Q: What does PBE give for a sheet of 3R-MoSe2 [R3m] (4 layers) (remark: doubtful)?
A: The ionization energy is 5.12 eV.

Task: estimate the HSE06 result for a sheet of SbVC2 [R3m] (1 layer) (remark: doubtful: the step to a band edge, which was taken from another method's bands, may not hold here).
Answer: ionization energy 6.33 eV

Q: What does PBE give for the (100) face of antiferrodistortive SrTiO3 (11.0 Å slab)?
A: The ionization energy is 6.25 eV.
When SrTiO3 (cubic perovskite, Pm-3m) is measured, the ionisation energy is 7.5 eV ((001) face, photoelectron spectroscopy).

Q: What does HSE06@PBE give for the (0001) face of β-Si3N4 (4.4 Å slab)?
A: The ionization energy is 6.77 eV.

Q: What does HSEsol give for a 2D form of 2H-SnS2 (1L)?
A: The ionization energy is 7.39 eV.
As measured, SnS2 (P-3m1) has an ionisation energy of 6.54 eV.

Q: What does LDA give for a sheet of GaS [R3m] (1 layer)?
A: The ionization energy is 6.49 eV.
Experiment gives GaS (P63/mmc) an ionisation energy of 6.5 eV.

Q: What does PBEsol+D3(BJ) give for a 2D form of Ga1 In5 S2 Se4 [Cm] (1L)?
A: The ionization energy is 6.00 eV.

Task: estimate the LDA result for a 2D form of Sb2 Se2 Te1 [R3m] (1L) (remark: doubtful).
Answer: ionization energy 5.51 eV

Task: estimate the HSE06 result for the (001) surface of rock-salt ScN [Fm-3m] (4.5 Å film).
Answer: ionization energy 3.91 eV

Q: What does HSE06@PBE give for a 2D form of Bi1 Sb1 Te3 [P2_1/m] (2L)?
A: The ionization energy is 5.07 eV.

Q: What does rev-vdW-DF2 give for a sheet of Ge2Bi2Se5 [P-3m1] (1 layer)?
A: The ionization energy is 5.71 eV.

Q: What does PBEsol give for the (010) face of Ge1 O4 Si1 [P2_1/c] (8.7 Å slab)?
A: The ionization energy is 8.48 eV.

Task: estimate the WC result for the (110) surface of diamond cubic Si [Fd-3m] (9.6 Å film, hydrogen-capped).
Answer: ionization energy 4.60 eV

Task: estimate the LDA result for a 2D form of black As (1L).
Answer: ionization energy 4.89 eV

Task: estimate the HSE03 result for a 2D form of S1 Sb2 Se1 Te1 [R3m] (1L) (remark: doubtful).
Answer: ionization energy 5.75 eV

Q: What does PBE give for the (110) face of 3C-SiC [F-43m] (H-terminated 15.5 Å slab)?
A: The ionization energy is 5.06 eV.